DFT results

With PBE, we obtain for ordered Si₀.₅Ge₁.₅N₂O (P1) (-1.6% uniaxial strain along [010]) a lattice constant a of 5.107 Å, a lattice constant b of 5.387 Å, a lattice constant c of 5.500 Å, a density of 4.086 g/cm³, a mean distance to the nearest neighbour of 1.743 Å and a shortest distance from Si to its first shell of neighbours of 1.638 Å.
With PBE, we obtain for C4 Ta1 Zr3 (R3̄m) a lattice constant a of 3.283 Å, a lattice constant c of 32.26 Å, a density of 8.316 g/cm³ and a mean distance to the nearest neighbour of 2.306 Å.
Calculations on Au1 In2 Sn2 (Aea2) (+1.5% biaxial strain in the (001) plane) with PBEsol yield a lattice constant a of 6.370 Å, a lattice constant b of 6.642 Å, a lattice constant c of 11.58 Å, a density of 9.005 g/cm³, a mean distance to the nearest neighbour of 2.837 Å and a shortest distance from In to its first shell of neighbours of 2.834 Å.
Calculations on ordered PbSe₀.₆Te₀.₄ (C2/m) (-0.5% biaxial strain in the (001) plane) with PBEsol yield a lattice constant a of 14.56 Å, a lattice constant b of 4.391 Å, a lattice constant c of 10.83 Å, a density of 8.421 g/cm³, a mean distance to the nearest neighbour of 3.076 Å and a shortest distance from Se to its first shell of neighbours of 3.036 Å.
With LDA, we obtain for Al1 Ge2 O6 Ta1 (Fm3̄m) a lattice constant a of 7.585 Å, a density of 6.836 g/cm³, a mean distance to the nearest neighbour of 2.026 Å, a shortest distance from Ge to its first shell of neighbours of 2.682 Å and a longest distance from Ge to its first shell of neighbours of 2.682 Å.
Calculations on Ge2 Na1 O6 Y1 (P4/mmm) (at 8 GPa) with PBEsol yield a lattice constant a of 3.677 Å, a lattice constant c of 7.450 Å, a density of 5.821 g/cm³, a mean distance to the nearest neighbour of 1.985 Å, a shortest distance from Na to its first shell of neighbours of 2.600 Å and a longest distance from Na to its first shell of neighbours of 2.762 Å.
With r²SCAN, we obtain for MgCd4ZnTe6 (Cm) (+1% biaxial strain in the (001) plane) a lattice constant a of 15.31 Å, a lattice constant b of 4.622 Å, a lattice constant c of 12.80 Å, a density of 5.292 g/cm³, a mean distance to the nearest neighbour of 2.776 Å and a shortest distance from Zn to its first shell of neighbours of 2.666 Å.
With PBE, we obtain for Mg6 S3 Se1 Te2 (P31m) a lattice constant a of 7.386 Å, a lattice constant c of 6.896 Å, a density of 2.937 g/cm³, a mean distance to the nearest neighbour of 2.537 Å, a shortest distance from Te to its first shell of neighbours of 2.743 Å and a longest distance from Te to its first shell of neighbours of 2.821 Å.
Calculations on K1 O8 P2 Sb1 (R3̄) with PBE yield a lattice constant a of 4.855 Å, a lattice constant c of 26.17 Å, a density of 3.272 g/cm³ and a mean distance to the nearest neighbour of 1.703 Å. Experiment gives it a = 4.762, c = 25.409 Å.
With PBE, we obtain for Na3LiFe4O8 (P1) a lattice constant a of 5.356 Å, a lattice constant b of 5.670 Å, a lattice constant c of 6.944 Å, a density of 3.365 g/cm³ and a mean distance to the nearest neighbour of 1.952 Å.
Calculations on CsVBr3 (P63/mmc) with PBEsol (remark: not the ground state) yield a lattice constant a of 7.454 Å, a lattice constant c of 6.385 Å, a density of 4.578 g/cm³, a mean distance to the nearest neighbour of 2.826 Å, a shortest distance from Cs to its first shell of neighbours of 3.728 Å and a longest distance from Cs to its first shell of neighbours of 3.907 Å. In experiments on it, a = 7.57, c = 6.32 Å (diffraction).
With PBE, we obtain for C1 Nb1 Sn1 V1 (P3m1) (at 12 GPa) a lattice constant a of 3.114 Å, a lattice constant c of 15.26 Å, a density of 7.117 g/cm³, a mean distance to the nearest neighbour of 2.203 Å and a mean distance from the Nb site to its first shell of neighbours of 2.611 Å.
With PBEsol, we obtain for Cu7 Mo6 (R3̄m) (+3% biaxial strain in the (0001) plane) a lattice constant a of 4.917 Å, a lattice constant c of 25.18 Å, a density of 9.643 g/cm³, a mean distance to the nearest neighbour of 2.459 Å, a shortest distance from Mo to its first shell of neighbours of 2.356 Å and a longest distance from Mo to its first shell of neighbours of 3.080 Å.
Calculations on Hf1 O8 Si1 Zr2 (C2/m) (-1% uniaxial strain along [100]) with PBEsol yield a lattice constant a of 9.143 Å, a lattice constant b of 6.227 Å, a lattice constant c of 4.754 Å, a density of 6.344 g/cm³, a mean distance to the nearest neighbour of 1.912 Å and a shortest distance from O to its first shell of neighbours of 1.819 Å.
Calculations on yttrium(III) oxide (Y₂O₃) (P4̄2₁c) (+2.4% biaxial strain in the (110) plane) with r²SCAN yield a lattice constant a of 7.794 Å, a lattice constant c of 6.047 Å, a density of 4.087 g/cm³, a mean distance to the nearest neighbour of 2.176 Å, a shortest distance from Y to its first shell of neighbours of 2.153 Å and a longest distance from Y to its first shell of neighbours of 2.362 Å. As measured, unstrained Y2O3 (Ia-3) has a density of 5.01 g/cm³ (298 K).
Calculations on alpha′-CoFe (at 1.5 GPa) with PBEsol yield a lattice constant a of 2.805 Å, a density of 8.638 g/cm³, a mean distance to the nearest neighbour of 2.429 Å, a shortest distance from Co to its first shell of neighbours of 2.429 Å, a longest distance from Co to its first shell of neighbours of 2.429 Å and a change in volume of -0.667 %. Measurements on CoFe (wairauite, Pm-3m) at ambient pressure find a = 2.86 Å and a density of 8.23 g/cm³ (calculated from X-ray cell).
With PBE+D3(BJ), we obtain for W3MoS8 (P-6m2) (-1.2% uniaxial strain along [0001]) a lattice constant a of 3.155 Å, a lattice constant c of 23.94 Å, a density of 7.275 g/cm³, a mean distance to the nearest neighbour of 2.404 Å, a shortest distance from W to its first shell of neighbours of 2.406 Å and a longest distance from W to its first shell of neighbours of 2.406 Å.
Calculations on Mo1 N2 Ru2 Zr1 (P4mm) (at 4 GPa) with LDA yield a lattice constant a of 2.952 Å, a lattice constant c of 8.338 Å, a density of 9.540 g/cm³, a mean distance to the nearest neighbour of 2.047 Å, a shortest distance from Zr to its first shell of neighbours of 2.134 Å and a longest distance from Zr to its first shell of neighbours of 2.134 Å.
With PBEsol, we obtain for LiNbO3 (Pna21) (+1.2% biaxial strain in the (001) plane) a lattice constant a of 5.445 Å, a lattice constant b of 5.200 Å, a lattice constant c of 7.554 Å, a density of 4.591 g/cm³, a mean distance to the nearest neighbour of 1.923 Å and a shortest distance from Li to its first shell of neighbours of 1.999 Å. In the lab, unstrained LiNbO3 (R3c) shows a density of 4.7 g/cm³ (single crystal, trigonal 3m).
With PBE, we obtain for ordered Ga₀.₂₅Al₀.₇₅ (C2/m) (+3% biaxial strain in the (001) plane) a lattice constant a of 9.918 Å, a lattice constant b of 3.024 Å, a lattice constant c of 4.797 Å, a density of 3.550 g/cm³, a mean distance to the nearest neighbour of 2.831 Å and a shortest distance from Al to its first shell of neighbours of 2.826 Å.
With PBE+U, we obtain for Ag1 Mn1 O6 Si2 (C2/c) a lattice constant a of 10.06 Å, a lattice constant b of 9.193 Å, a lattice constant c of 5.365 Å and a β of the conventional cell of 109.3 °.
With LDA, we obtain for ordered Ga₀.₇₅Al₀.₂₅As (Cm) (-4.5% biaxial strain in the (010) plane) a lattice constant a of 14.11 Å, a lattice constant b of 4.125 Å, a lattice constant c of 6.561 Å, a density of 5.263 g/cm³, a mean distance to the nearest neighbour of 2.382 Å and a shortest distance from Ga to its first shell of neighbours of 2.381 Å.
Calculations on Cd1 O7 V2 Zn1 (C2) (+0.75% biaxial strain in the (001) plane) with LDA yield a lattice constant a of 6.622 Å, a lattice constant b of 8.684 Å, a lattice constant c of 4.891 Å, a density of 4.738 g/cm³, a mean distance to the nearest neighbour of 1.774 Å and a shortest distance from Zn to its first shell of neighbours of 2.045 Å.
Calculations on Na2MoO4 (Fd-3m) (-1.5% biaxial strain in the (111) plane) with PBE yield a lattice constant a of 9.163 Å, a density of 3.557 g/cm³, a mean distance to the nearest neighbour of 1.961 Å, a shortest distance from Na to its first shell of neighbours of 2.400 Å, a longest distance from Na to its first shell of neighbours of 2.444 Å and a strain normal to the (111) plane of 1.236 %. Experimentally, unstrained Na2MoO4 (Fd-3m) has a = 9.108 Å (298 K). Experimentally, unstrained Na2MoO4 (cubic, H1_1 type, Fd-3m) has a density of 3.6 g/cm³.